Simulation summary

With DFT (r2SCAN), we obtain for alpha-PbO2-type SnO2 (Pbcn) (+1.6% (001) biaxial strain) an average volume per atom of 12 Å^3/atom. When unstrained SnO2 (P42/mnm) is measured, the volume is 11.92 Å³/atom (diffraction). Calculations on NaCl-type RaSe with PBEsol+SOC yield an average volume per atom of 38 Å^3/atom.